In2SSeTe (Cm) was studied in DFT-LDA, where its calculated Eg equals 0.2 eV.

Mg2Pd2Sn (Immm) was studied in PET-OMat-S (machine-learned potential), where its volume per atom equals 19 Å³/atom.

Within AM05, TaNbMoAl (P4mm) is found to have a volume per atom of 16 Å³/atom.

Within r2SCAN meta-GGA, RbKCaH4 (I4mm) ([001]–[100] shear strain: +3.6%) is found to have a wavenumber of the lowest-lying optical phonon at the Brillouin zone centre (negative if imaginary) of 66.83 cm^-1, a one-third of the trace of the high-frequency dielectric tensor of 2.763 and a static refractive index n(0) averaged over directions of 1.662.

RbKMg2As2 (P4mm) was studied in r2SCAN meta-GGA, where its ΔEf equals -0.8 eV atom⁻¹.

Within r2SCAN meta-GGA, AgAlS2 (R-3m) is found to have a volume per atom of 20 Å³/atom. When AgAlS2 (P3m1) is measured, the volume is 18.14 Å³/atom (diffraction).

ordered Sn0.75Ge0.25Se (Cm) (at 1 gigapascals) was studied in DFT (PBEsol) (remark: without LO-TO splitting), where its ω_max(Γ) equals 226 cm^-1.

Within DFT-LDA, SrAg2P (I-4m2) (remark: doubtful: it includes the strain energy of another functional's geometry) is found to have a ΔEf of -0.4 eV atom⁻¹.

PNO (Cc) was studied in r2SCAN meta-GGA, where its minimum first-shell distance around N equals 1.552 angstrom and its maximum first-shell bond length around nitrogen equals 1.555 angstrom.

Sr4GeTe5 (I4/mmm) (cell parameters taken from Sr4SnTe5) was studied in DFT (PBEsol) (remark: without LO-TO splitting), where its ω_max(Γ) equals 149 cm^-1.

Cu4Zn2Si2Se5S3 (P1) ([001]–[100] shear strain: +2.25%) was studied in r2SCAN meta-GGA, where its nearest-neighbor distance averaged over all atoms equals 2.250 angstrom, its minimum first-shell distance around Cu equals 2.256 angstrom and its maximum first-shell bond length around copper equals 2.446 angstrom.

Within GW (G0W0@HSE06), beryllium telluride (P42/mnm) is found to have a calculated Eg of 3.1 eV. Experiment gives BeTe (zinc blende, F-43m) a band gap of 2.8 eV (300 K, indirect, optical reflection).